Simulation summary

RbLaS2 (R-3m) | r2SCAN meta-GGA | atomic volume: 31 Å³/atom; vs measured: volume = 30.54 Å³/atom (293 K, diffraction)
sodium ferrate (Fd-3m, cubic) | DFT (PBE) | magnetization M: 0.0 Bohr magnetons per atom
cesium tetrafluoroborate (Pnma, orthorhombic) | r2SCAN0 | calculated band gap: 11.3 eV
MnZr (Pm-3m, cubic), NM calculation | r2SCAN meta-GGA | density ρ: 7.59 g/cm^3 | atomisation energy per atom: 4.26 eV per atom | density of states at the Fermi level: 1.146 per eV per atom